DFT results

Hf4SSe9V (space group P3m1); r2SCAN+D3(BJ)-ATM; DOS within ~0.4 eV of E_F: 0.205 states/eV per atom; spin polarisation of the electronic states near the Fermi level: 66.40 %; maximum spin magnetic moment on a single atom: 1.492 Bohr magnetons
MnPd4Pt (space group C2/m), (001) biaxial strain, ε_∥ = +3%, ε_⊥ = 0; HSE; net magnetic moment μ: 0.15 μB per atom
AuKPSe3 (space group C2/m); MACE-MPA-0 (machine-learned potential); mean atomic volume: 28.3 Å³/atom
vanadium disilicide (VSi2) (space group I4/mmm); r²SCAN; second-order elastic constant C13: 92.31 GPa; second-order elastic constant C33: 441.6 GPa; second-order elastic constant C44: 218.1 GPa; Hill-averaged Poisson ratio: 0.201; vs observed: VSi2 (P6222): Poisson's ratio = 0.158 (single crystal, Hill average of measured single-crystal elastic constants)
manganese monogermanide (MnGe) (space group P213), +1.5% strain applied along the [001] axis; HSE12s; DOS within ~0.2 eV of E_F: 0.487 states/eV per atom; spin polarisation of the electronic states near the Fermi level: -39.85 %; maximum spin magnetic moment on a single atom: 3.618 Bohr magnetons; vs observed: unstrained MnGe (B20, P213): ordered moment = 1.81 μB (for Mn, neutron powder diffraction)
B4Cr3W (space group Pc), ε_biax = +1.2% in the (001) plane; GGA-PBEsol; computed band-gap energy: 0.00 eV
ZrMoN2 (space group P-6); PET-OMat-S (machine-learned potential); isotropic shear modulus μ (Hill approximation): 128.8 GPa; Hill Young's modulus E_H: 332.0 GPa; second-order elastic constant C11: 412.9 GPa; second-order elastic constant C12: 203.1 GPa; second-order elastic constant C13: 153.2 GPa; second-order elastic constant C33: 513.1 GPa
Ag6TeO6 (space group R-3); GW (G₀W₀@r2SCAN); computed band-gap energy: 1.28 eV
1T-titanium ditelluride; PBEsol+DMFT; computed band-gap energy: 0.00 eV; vs observed: band gap = 0 eV (metallic, no gap)
Pt2Si4Zr3 (space group C2/m), ε_biax = -0.75% in the (010) plane; GGA-PBEsol; DOS within ~0.2 eV of E_F: 0.293 states/eV per atom; total energy per atom referenced to zero strain: 1.433 meV atom⁻¹; direction-averaged in-plane stress σ_ip (positive for tension): -1.920 GPa
BaSn (space group P4/mmm); PET-OMat-S (machine-learned potential); ΔH_f: -0.56 eV/atom
Ag2Ba2S5U (space group C2/m); GGA-PBEsol; lowest zone-centre optic mode frequency (negative when imaginary): 50.11 1/cm
MoRh (space group Amm2); r²SCAN; computed band-gap energy: 0.00 eV; vs observed: MoRh (phase not stated): band gap = 0 eV (a metal, no gap)
MgMnRh2 (space group Fm-3m); GGA-PBEsol (remark: not the ground state); ΔH_f: -0.24 eV/atom
MgN2V (space group R-3m), FM spin arrangement; DFT-LDA; DOS within ~0.4 eV of E_F: 0.492 states/eV per atom; maximum spin magnetic moment on a single atom: 0.000 Bohr magnetons
Al3As6PSb4 (space group R3m); r²SCAN; mass density: 4.122 g/cm³; avg. NN distance r_NN: 2.533 angstrom; a: 3.947 angstrom; c-axis lattice parameter: 93.95 angstrom; Sb-site bond length averaged over the 4 nearest neighbours: 3.012 angstrom
Al3IrMn2 (space group P4/mmm); SevenNet-0 (machine-learned potential); ΔH_f: -0.50 eV/atom
Pd5SeY (space group P4/mmm); revTPSS; ΔH_f: -0.55 eV/atom
Al2As3Ga5Sb4 (space group R3m); LAK (remark: doubtful: the gap is so narrow that the bands may be crossed or inverted); computed smallest valence-to-conduction band gap at the same k-point: 0.056 eV
C28H20N2O2S2 (space group P21/c), at 1.5 GPa; rVV10; mean atomic volume: 9.1 Å³/atom; vs observed: C28H20N2O2S2 (P21/c) at ambient pressure: volume = 10.08 Å³/atom (123 K, diffraction)
CdMgSe2 (space group I-42d); r2SCANh; computed smallest valence-to-conduction band gap at the same k-point: 2.671 eV
Bi3Ga4Sb (space group I4mm), at the lattice parameters of In4Bi3Sb; HSE; second-order elastic constant C11: 24.66 GPa; second-order elastic constant C12: 30.26 GPa; second-order elastic constant C13: 9.58 GPa; second-order elastic constant C33: 7.11 GPa; second-order elastic constant C44: -15.14 GPa
InLuSn2 (space group P4/nmm); GGA-PBEsol; mean atomic volume: 23.9 Å³/atom
Co6MoNb (space group P4/mmm); r²SCAN; mass density: 9.524 g/cm³; avg. NN distance r_NN: 2.525 angstrom; a: 3.636 angstrom; c-axis lattice parameter: 7.153 angstrom; Co-site bond length averaged over the 12 nearest neighbours: 2.557 angstrom